Computed values

orthorhombic indium oxychloride (InOCl) (Pmmn), two-dimensional (2D) nanosheet, 1 ML by DFT-HSE06 -> electron affinity 4.58 eV
(11-20)-oriented trigonal NaCuCl2 surface (P3m1), thickness t = 6.1 Å by PET-OMAD-S+D3(BJ) (machine-learned potential) -> surface energy 0.20 J/m2
(11-20)-oriented hexagonal Cr2SbTe surface (P-6m2), thickness t = 8.0 Å by DFT (LDA) (remark: doubtful: it includes the strain energy of another functional's geometry) -> surface energy 1.05 J/m2
(11-20)-oriented rhombohedral ordered Ba0.5Sr0.5FI surface (R-3m), thickness t = 4.3 Å by DFT-PBEsol -> ionization energy 5.76 eV
delta-tungsten mononitride (P-6m2) by DFT-PBEsol -> volume 10.1 Å³/atom; vs observed: volume = 10.23 Å³/atom (diffraction)
tetragonal ordered AlP0.25Sb0.5As0.25 (I-4) by MACE-MPA-0 (machine-learned potential) -> formation energy -0.33 eV/atom
SiGe3N4O2 (P1) by DFT-PBE -> density 4.046 g/cm³, mean distance to the nearest neighbour 1.747 Å, lattice constant a 5.106 Å, lattice constant b 5.477 Å, lattice constant c 5.481 Å, mean distance from Ge to its 4 nearest neighbours 1.830 Å
rhombohedral Hf6NbN7 (R-3m), O_{N} center (site 2 of 4), 4.76% O-doped by DFT-PBE (remark: doubtful: the average over energy may be far from the value at the Fermi level itself, and can even change the other way) -> density of states within about 0.4 eV of the Fermi level 0.312 states/eV per atom
(110)-oriented tetragonal HfZrCrN3 surface (I4mm), thickness t = 9.0 Å by DFT-PBE -> calculated band gap 0.00 eV
face-centered cubic titanium, neutral H_{i} center, vs. pure elements, 36 atoms/cell by rev-vdW-DF2 (remark: doubtful: it includes the strain energy of another functional's geometry) -> formation energy -0.67 eV
monoclinic SrPbZrNbO6 (P2/m) by revTPSS (remark: doubtful: it includes the strain energy of another functional's geometry) -> energy of mixing from Sr2ZrNbO6 and Pb2ZrNbO6 in the P4/m structure 1.368 meV/atom
monoclinic ordered YScAl0.5In0.5N3 (P2/m) by DFT (LDA) (remark: doubtful: it includes the strain energy of another functional's geometry) -> formation energy -1.56 eV/atom